Computed values

At the r2SCAN level, Ba₃CePu₂O₉ (P3̄m1) shows a volume per atom of 17.1 Å^3/atom. According to r2SCAN, Na₂Ba₆Si₄O₁₅ (P2₁/c) has a volume per atom of 15.2 Å^3/atom. At the r2SCAN level, Sc₆Mn₅Al₇ (P6₃/mcm) shows a volume per atom of 17.6 Å^3/atom. At the r2SCAN+rVV10 level, Cs₂HgNbBr₆ (R3̄m) shows a volume per atom of 42.4 Å^3/atom. At the r2SCAN level, La₂Ru₂Ir₃B₄ (Fmmm) shows a volume per atom of 14.4 Å^3/atom. At the r2SCAN level, Ti₄FeCo₃ (P4/mmm) shows a volume per atom of 13.3 Å^3/atom. At the r2SCAN level, CaLa₂Cu₂Al₇ (R3̄m) shows a volume per atom of 19.7 Å^3/atom. According to r2SCAN, SrCdGa₄O₈ (Imm2) has a volume per atom of 13.2 Å^3/atom. At the r2SCAN level, Sc₂WRu₅Si₂ (P4/mbm) shows a volume per atom of 15.1 Å^3/atom. At the r2SCAN level, Sr₅Ge₄ (C2/m) shows a volume per atom of 30.4 Å^3/atom. At the r2SCAN+rVV10 level, C8H9BrN2O (P21) shows a volume per atom of 9.8 Å^3/atom. In the lab, it shows a volume of 10.52 Å³/atom (296 K, diffraction). According to r2SCAN, InNbTeO₅(TeO₃) (Pca2₁) has a volume per atom of 13.4 Å^3/atom. When it is measured, the volume is 13.19 Å³/atom (298 K, diffraction). At the r2SCAN level, RbLiHfF₆ (P3̄1c) shows a volume per atom of 17.0 Å^3/atom. According to r2SCAN, Ca3Mn3N5 (P-1) has a volume per atom of 13.4 Å^3/atom. According to r2SCAN+rVV10, AuAlAt₄ (I4̄) has a volume per atom of 40.2 Å^3/atom. At the r2SCAN+rVV10 level, K₄BiPu₃Se₈ (R3̄m) shows a volume per atom of 30.0 Å^3/atom.